[r²SCAN+rVV10] RbBr5 (P4bm): formation energy per atom = -0.69 eV per atom
[r2SCAN] Al₆Ag₁₁Ba₂ (R-3m, No. 166), no spin: formation energy per atom = -0.17 eV per atom
[r2SCAN] InHg₅Sr (I-4m2, No. 119): formation energy per atom = -0.24 eV per atom
[r²SCAN+rVV10] LiVF3 (Fdd2): formation energy per atom = -3.05 eV per atom
[r²SCAN+U] HfNiF₆ (Fm-3m, No. 225): formation energy per atom = -3.40 eV per atom
[PBE] TlRbS (I-4m2, No. 119): formation energy per atom = -0.65 eV per atom
[r²SCAN+U] CrCsO₂ (C2/m, No. 12): formation energy per atom = -1.76 eV per atom
[r2SCAN] LaZn3P3 (P63/mmc): formation energy per atom = -0.75 eV per atom
[r2SCAN] silver copper sulfide (P4/nmm, No. 129): formation energy per atom = -0.11 eV per atom
[r²SCAN+rVV10] Ni₂LaLi₂ (I4/mmm, No. 139): formation energy per atom = -0.02 eV per atom
[r2SCAN] BaAu3Al2 (P6/mmm), no spin: formation energy per atom = -0.59 eV per atom
[PBE] ThUC3 (I213): formation energy per atom = -0.16 eV per atom
[r2SCAN] PbCuRh₂ (Fm-3m, No. 225): formation energy per atom = -0.04 eV per atom
[HSE06] alpha-rubidium azide (I4/mcm, No. 140): formation energy per atom = -0.05 eV per atom; vs observed: formation enthalpy -0.4184 kJ/mol (298 K, tabulated standard enthalpy of formation)
[r²SCAN+rVV10] TcN₄Cl₂ (C2/m, No. 12): formation energy per atom = -0.34 eV per atom
[r²SCAN+rVV10] BiBaCs (Pnma, No. 62): formation energy per atom = -0.93 eV per atom
[r²SCAN+U] Mn₂O₄H (P2/m, No. 10): formation energy per atom = -1.74 eV per atom
[PBE] FeCaSi₂O₆ hedenbergite: formation energy per atom = -2.49 eV per atom; vs observed: formation enthalpy -2845.4 kJ/mol, or -2.949 eV/atom (hedenbergite, 298 K)
[PBE] hafnium monoboride (R-3m, No. 166): formation energy per atom = -0.73 eV per atom; vs observed: HfB (phase not stated): formation enthalpy -47 kcal/mol (298 K)
[r2SCAN] Zr₂As (P6₃/mmc, No. 194): formation energy per atom = -0.71 eV per atom
[r2SCAN] ZnCuYP₂ (P3m1, No. 156): formation energy per atom = -0.91 eV per atom
[r2SCAN] AgCs₃Cl₄ (C2, No. 5): formation energy per atom = -1.84 eV per atom
[r2SCAN] Os₂Sr₃O₉ (R-3m, No. 166): formation energy per atom = -2.13 eV per atom
[r2SCAN] As₈P₈Te₄ (P-1, No. 2): formation energy per atom = 0.03 eV per atom